Q: What does r2SCAN meta-GGA give for Ba2Ni4Zn3Ga (P-4m2) (on the lattice of Ba2Au4Zn3Ga)?
A: The DOS within ~0.2 eV of E_F is 0.575 states/eV per atom.

Q: What does r2SCAN meta-GGA give for Pt2Pd2GeSi3 (Pm, No. 6)?
A: The calculated energy gap is 0.00 eV.

Q: What does BEEF-vdW give for KHSe (P21/m) (on the lattice of RbHSe)?
A: The B_0 is 6 GPa.

Task: estimate the PBEsol0 result for CsCaI3 (Cmcm).
Answer: calculated lowest direct bandgap 5.295 eV

Q: What does GGA-PBEsol give for intermetallic Nb3Cr (C2/m, No. 12)?
A: The E_form is 0.07 eV per atom.

Q: What does mBEEF give for SnSi7C2 (Cm)?
A: The DOS within ~0.2 eV of E_F is 0.020 states/eV per atom.

Q: What does GGA-PBEsol give for Ca2MgTl4Al2 (P-1) (P-1 order with 33% unlike pairs)?
A: The E_form is -0.16 eV per atom.

Q: What does HSE06+D3(BJ) give for BiTaO4 (bismuth tantalate) (C2/m, No. 12)?
A: The calculated lowest direct bandgap is 2.843 eV.
In the lab, BiTaO4 (P-1) shows a band gap of 3.06 eV (powder, UV-vis diffuse reflectance).

Task: estimate the MACE-MPA-0+D3(BJ) (machine-learned potential) result for C2H8NO2P (P21/c) (remark: doubtful: it relaxed to a cell whose proportions differ from the given one's by over 8%).
Answer: E_form -0.77 eV per atom

Task: estimate the GGA-PBEsol result for LaCoO3 (lanthanum cobaltite) (Imma, No. 74) (pressure: 6 GPa).
Answer: DOS within ~0.2 eV of E_F 0.725 states/eV per atom, spin polarization near the Fermi level -57.65 % and highest spin magnetic moment among all atomic sites 0.881 μ_B

Task: estimate the PET-OMAD-S (machine-learned potential) result for ZnInSiN3 (Cc, No. 9).
Answer: E_form -0.60 eV per atom

Task: estimate the r2SCAN-L result for Zn3CdS2Se2 (R-3m).
Answer: DOS within ~0.2 eV of E_F 0.179 states/eV per atom

Q: What does optB88-vdW give for the titanium hafnium tantalum silicide TiHf2TaSi4 (Pmmm, No. 47)?
A: The DOS within ~0.2 eV of E_F is 0.515 states/eV per atom.

Q: What does TASK give for Be2Zn5Se2Te5 (R3m, No. 160)?
A: The calculated energy gap is 2.22 eV.

Q: What does r2SCAN meta-GGA give for MgTaCo2 (Fm-3m)?
A: The Θ_D (elastic) is 435.6 K.

Task: estimate the GGA-PBEsol result for CoAu2SnIn (P3m1) (spins ferromagnetic).
Answer: DOS within ~0.4 eV of E_F 0.673 states/eV per atom, spin polarization near the Fermi level -44.06 % and highest spin magnetic moment among all atomic sites 0.902 μ_B

Q: What does GGA-PBEsol give for intermetallic MnRh2Al4 (P4/mmm, No. 123) (at the lattice parameters of MnRh2Cd4)?
A: The B_0 is 44 GPa.

Task: estimate the HSE06 hybrid DFT result for Cu3AsTe4 (Pmn21) (-1.5% biaxial strain in the (001) plane).
Answer: DOS within ~0.4 eV of E_F 0.225 states/eV per atom

Q: What does HSE06 hybrid DFT give for SrPbO3 (strontium plumbate) (R-3c, No. 167)?
A: The ρ is 7.781 g/cc, the mean NN distance is 2.216 Å, the cell length a is 5.959 Å, the unit-cell edge length c is 14.27 Å and the avg. NN distance at the Pb site (6 neighbors) is 2.152 Å.
Experimentally, SrPbO3 (perovskite, Pnma) has a density of 7.828 g/cm³ (from unit-cell volume).

Q: What does r2SCAN meta-GGA give for Pb2MnWO6 (lead manganese tungstate) (C2/m, No. 12) (spin-parallel state)?
A: The total magnetic moment per atom is 0.50 μ_B/atom.

Task: estimate the r2SCAN meta-GGA result for the cadmium mercury zinc sulfide Cd2HgZnS4 (Pm, No. 6) ((001) in-plane biaxial strain of +1.5%).
Answer: volume per atom 24.4 Å³/atom

Q: What does r2SCAN meta-GGA give for the titanium ruthenium platinum silicide TiRuPt2Si5 (P3m1, No. 156) (-0.75% [0001] uniaxial strain)?
A: The cell length a is 4.015 Å, the unit-cell edge length c is 10.23 Å, the ρ is 7.898 g/cc, the mean NN distance is 2.458 Å, the minimum first-shell distance around Pt is 2.478 Å and the maximum distance from Pt to its first-shell neighbors is 2.602 Å.

Q: What does EAM (force field) give for intermetallic Ta2W9Mo (P-3m1, No. 164) ((11-20) in-plane biaxial strain of -1.6%)?
A: The volume per atom is 15.8 Å³/atom.

Task: estimate the GGA-PBEsol result for Mg2HgSSe2 (Cmc21).
Answer: Θ_D (elastic) 202.0 K